DFT results

With r²SCAN, we obtain for Cu3CaS3 (space group R-3) a computed E_gap of 0.0 eV. Calculations on GaAgSeS (space group Cc) with r²SCAN yield a computed E_gap of 1.2 eV. Experimentally, GaAgSeS (alloy, I-42d) has a band gap of 2.33 eV (nanostructure, UV-vis absorption edge extrapolation). Calculations on Ga5As3Se3 (space group Pmm2) with r²SCAN yield a computed E_gap of 0.9 eV. As measured, Ga2.5As1.5Se1.5 (alloy, sphalerite, F-43m) has a band gap of 1.6 eV (conductivity and Hall vs temperature). With HSE, we obtain for WO3 (space group Pbcm) a computed E_gap of 2.7 eV. As measured, WO3 (P21/c) has a band gap of 2.7 eV (n-type). Calculations on In3CuSe5 (space group C2221) with HSE yield a computed E_gap of 0.8 eV. When In3CuSe5 (phase not stated) is measured, the band gap is 1.21 eV (298 K). With HSE, we obtain for Y6Sr2BaO12 (space group P-6) a computed E_gap of 4.4 eV. With r²SCAN, we obtain for Zn16Sc2Ge (space group R3m) a computed E_gap of 0.0 eV. Calculations on scheelite-type WBaO4 (space group I41/a) with B3LYP yield a computed E_gap of 6.6 eV. Calculations on ErNa3I6 (space group C2) with r2SCAN+rVV10 (remark: 4f levels left out) yield a computed E_gap of 3.8 eV. Calculations on beta-SrNH with HSE yield a computed E_gap of 3.1 eV. With HSE, we obtain for ErSeI (space group Pmmn) (remark: 4f levels left out) a computed E_gap of 3.0 eV. Calculations on ReNa2Br6 (space group R-3) with r2SCAN+rVV10 yield a computed E_gap of 1.9 eV. Calculations on GaSI (space group Pca21) with DD-RSH-CAM with spin-orbit coupling yield a computed E_gap of 3.8 eV. With HSE, we obtain for ScCuBaS3 (space group Cmcm) a computed E_gap of 1.8 eV. When it is measured, the band gap is 2.06 eV (powder, diffuse reflection spectroscopy). With DD-r2SCANH with spin-orbit coupling, we obtain for TiBa3O5 (space group I4/mcm) a computed E_gap of 5.2 eV. With an optimally tuned hybrid, we obtain for open-framework Si (Si24) a computed E_gap of 1.0 eV. Experimentally, it has a band gap of 1.29 eV (powder, optical absorption edge).